Crystal  Space group  System  Theory  Remark  Result  measured
cubic Co-Ru-Al compound CoRuAl2  Fm-3m, No. 225  -  r2SCAN  doubtful  density of states within about 0.2 eV of the Fermi energy 0.362 states/eV per atom  -
trigonal TiSn3S3Se5  P3m1, No. 156  -  PBE+D3(BJ)  -  V/N 23.4 Å³/atom  -
rhombohedral NaSbF4  R-3m, No. 166  -  WC  doubtful  orientationally averaged effective hole mass (harmonic average) 2.826 m₀  -
orthorhombic Mn-Pd compound Mn3Pd  Pmm2, No. 25  -  WC  -  density of states within about 0.2 eV of the Fermi energy 1.236 states/eV per atom; Fermi velocity averaged over the Fermi surface 2.312 10⁵ m/s  -
tetragonal PbTiO3  P4mm  -3.6% biaxial strain in the (110) plane  r2SCAN  -  orientationally averaged effective hole mass (harmonic average) 0.482 m₀; E_strain 22.33 meV atom⁻¹; mean in-plane stress σ∥ (positive = tensile) -7.960 GPa  -
hexagonal molybdenum nitride (MoN)  P6_3/mmc, No. 194  -  PBEsol  -  V/N 9.9 Å³/atom  MoN (P63mc): volume = 10.01 Å³/atom (diffraction)
tetragonal AuSbS2  P4mm, No. 99  [110] axis strained uniaxially by +2.4%  revPBE+D3(BJ)  doubtful  E_strain 5.064 meV atom⁻¹  -
rhombohedral Co-Pd-Ni compound CoPdNi2  R3m, No. 160  -  r2SCAN  -  density of states within about 0.2 eV of the Fermi energy 1.102 states/eV per atom; Fermi velocity averaged over the Fermi surface 3.268 10⁵ m/s; spin polarisation near the Fermi level -73.70 %; largest atomic spin magnetic moment 1.990 μ_B  -
Li2SnMoO6  R3  -  MACE-MPA-0 (machine-learned potential)  -  V/N 10.8 Å³/atom  -
CoNi3GeSi3  Pm  at 1.5 GPa  PBEsol  -  longest Ge–X distance (X = first-shell neighbor) 2.650 Å; change in cell volume -0.798 %  -
zirconium sulfide (ZrS2)  -  freestanding sheet  optB88-vdW  -  valence band maximum below the vacuum level 6.77 eV  -
monoclinic gallium aluminum phosphide (Ga5AlP6)  Cm, No. 8  [010] axis strained uniaxially by -2%  GFN1-xTB (tight binding)  -  V/N 22.1 Å³/atom  -
monoclinic titanium vanadium silicide (TiVSi4)  P2/c, No. 13  uniaxial [100] strain of +2%, laterally clamped  CHGNet 0.3.0 (machine-learned potential)  -  E_strain 2.783 meV atom⁻¹; uniaxial stress (+ tensile, − compressive) 3.151 GPa  -
beta-Sn3N4  -  -  LDA  doubtful: it includes the strain energy of another functional's geometry  energy per atom referenced to the I-43d structure -5.76 meV atom⁻¹  -
trigonal HfZrS3Se  P3m1, No. 156  [0001] axis strained uniaxially by -1%  LDA  -  orientationally averaged effective hole mass (harmonic average) 0.276 m₀  -
orthorhombic CsRbPdIBr5  Imm2, No. 44  +1.5% [010]/[100] shear strain  r2SCAN  -  E_strain 0.155 meV atom⁻¹; shear stress τ 0.094 GPa  -
RuFeSe4  P2/m  -  PBEsol+U  -  lowest zone-center optical phonon frequency (negative if imaginary) 133.2 cm^-1  -
orthorhombic barium strontium zirconium oxide (BaSrZr2O6)  Pmm2, No. 25  [001] axis strained uniaxially by -3%  MACE-MPA-0 (machine-learned potential)  -  E_strain 10.28 meV atom⁻¹; uniaxial stress (+ tensile, − compressive) -7.680 GPa  -
monoclinic SnPS3  C2/m, No. 12  -  optB88-vdW  -  calculated E_gap 0.94 eV  -
monoclinic ordered TiSi0.5Ge0.5  C2/m, No. 12  -  RPBE  without LO-TO splitting  highest Γ-point phonon frequency 360 cm^-1  -
cubic tungsten sulfide (WS3)  Pm-3m, No. 221  (111) in-plane biaxial strain of +1.2%  GFN1-xTB (tight binding)  -  calculated E_gap 0.00 eV  -
trigonal titanium sulfide (TiS2)  P-3m1, No. 164  -  optB88-vdW  -  V/N 19.2 Å³/atom  volume = 19.14 Å³/atom (diffraction)
titanium selenide (TiSe2)  -  freestanding sheet, biaxial strain ε∥ = +2%  PBEsol  -  work function φ 5.41 eV  -
beta-HgS  -  at the lattice parameters of CdS  PET-OMat-S (machine-learned potential)  without LO-TO splitting  highest Γ-point phonon frequency 169 cm^-1  HgS (F-43m): highest zone-centre phonon = 177 cm⁻¹ (film, optical spectra)
rhombohedral thallium gallium aluminum phosphide (TlGa3AlP5)  R3m, No. 160  -  BLYP+D3(BJ)  -  V/N 21.9 Å³/atom  -
hexagonal ordered Hg0.5Zn0.5S  P6_3mc, No. 186  -  MACE-MPA-0+D3(BJ) (machine-learned potential)  without LO-TO splitting  highest Γ-point phonon frequency 328 cm^-1  -
trigonal indium gallium aluminum nitride (In4Ga3AlN8)  P3m1, No. 156  (11-20) in-plane biaxial strain of -1%  r2SCAN  -  lattice parameter a 3.336 Å; c lattice constant 21.74 Å; calculated density 6.343 g/cm3; mean nearest-neighbour distance 2.002 Å; shortest Ga–neighbor distance in the first coordination shell 1.921 Å; longest Ga–X distance (X = first-shell neighbor) 2.025 Å  -
hexagonal ordered NiAs0.5Sb0.5  P-6m2, No. 187  [11-20] axis strained uniaxially by +3%  r2SCAN  -  density of states within about 0.2 eV of the Fermi energy 0.494 states/eV per atom; Fermi velocity averaged over the Fermi surface 6.013 10⁵ m/s; E_strain 6.016 meV atom⁻¹; uniaxial stress (+ tensile, − compressive) 4.015 GPa  -
rhombohedral ordered Sc0.8In0.2N  R-3m, No. 166  -  PET-MAD-S 1.6 (machine-learned potential)  -  bulk modulus B 197 GPa  -
orthorhombic ordered Cu3Sn0.5Si0.5  Pmm2, No. 25  [010] axis strained uniaxially by +2.4%  PBEsol  -  longest Cu–X distance (X = first-shell neighbor) 3.095 Å; ⟨ε⊥⟩ -0.840 %  -
hexagonal manganese arsenide (MnAs)  P6_3/mmc, No. 194  -  PBE  -  density of states within about 0.2 eV of the Fermi energy 0.702 states/eV per atom; spin polarisation near the Fermi level -16.45 %; largest atomic spin magnetic moment 2.514 μ_B  ordered moment = 3.4 μB (NiAs type, for Mn)
triclinic Sn2Si7C  P1, No. 1  (001) in-plane biaxial strain of -1.2%  GFN1-xTB (tight binding)  -  V/N 20.3 Å³/atom  -